Calculated properties

## tetragonal Ir4CuAl5(110) surface (space group P4/mmm), 8.4-Å-thick slab
r²SCAN results
E_vac − E_F: 5.04 eV

## tetragonal platinum(110) surface (space group I4/mmm), 16.6-Å-thick slab
HSE results
E_vac − E_F: 5.69 eV
measured: Pt (Fm-3m): work function 5.4 eV ((110) face)

## tetragonal Sc5PtIn4(101) surface (space group P4/mmm), 9.6-Å-thick slab
r2SCAN+SOC results
E_vac − E_F: 3.53 eV

## orthorhombic Sr3AgIn(001) surface (space group Cmcm), 8.5-Å-thick slab
r²SCAN results
E_vac − E_F: 2.93 eV

## ZrRh3Ge2 (space group P63/mmc), (10-10) surface, 3.7 Å film
GGA-PBEsol results
E_vac − E_F: 4.61 eV

## Nb2WTiO8 (space group Cmmm), (010) surface, 3.4 Å film
r²SCAN results
E_vac − E_F: 5.41 eV

## tetragonal Ti6RuFe(100) surface (space group I4/mmm), 6.3-Å-thick slab
HSE results
E_vac − E_F: 4.18 eV

## tetragonal SrRuPF(100) surface (space group P4/nmm), 6.0-Å-thick slab
r²SCAN results
E_vac − E_F: 3.53 eV

## Sc2ZnAl3 (space group P63/mmc), (10-10) surface, 4.6 Å film
r2SCAN+rVV10 results
E_vac − E_F: 3.73 eV

## rhombohedral Ca2LaN2(11-20) surface (space group R-3m), 5.5-Å-thick slab
HSE results
E_vac − E_F: 2.22 eV

## orthorhombic Ca2Ni2Zn(100) surface (space group Immm), 4.1-Å-thick slab
r²SCAN results
E_vac − E_F: 3.15 eV

## orthorhombic TiTaB3(001) surface (space group Cmcm), 10.7-Å-thick slab
r2SCAN+SOC results
E_vac − E_F: 4.36 eV

## orthorhombic Ca2Ag(110) surface (space group Pnma), 3.5-Å-thick slab
r2SCAN+SOC results
E_vac − E_F: 2.70 eV

## rhombohedral La4InGa3(11-20) surface (space group R-3m), 10.6-Å-thick slab
GGA-PBEsol results
remark: doubtful: the cells may differ in a second way, such as a distortion that only some of them made, so their differences needn't come from the stated change
E_vac − E_F: 2.88 eV

## Ca3InGa, slab model of the (001) surface, film thickness ca. 8 Å, Miller indices {110} in the underlying tetragonal lattice, Ba substitution at the outermost Ca positions
DFT-LDA results
E_vac − E_F: 2.63 eV

## FeB2, (10-10) film, about 10 Å thick
GGA-PBEsol results
E_vac − E_F: 4.67 eV